{"compound": "hexagonal close-packed lithium metal", "observed": "volume = 21.34 Å³/atom (78 K, diffraction)", "method": "DFT (PBE)", "volume [Å³ per atom]": 20}
{"compound": "Ca₂Rb₅As₃", "space_group": "I4/mmm, No. 139", "method": "r2SCAN meta-GGA", "volume [Å³ per atom]": 36}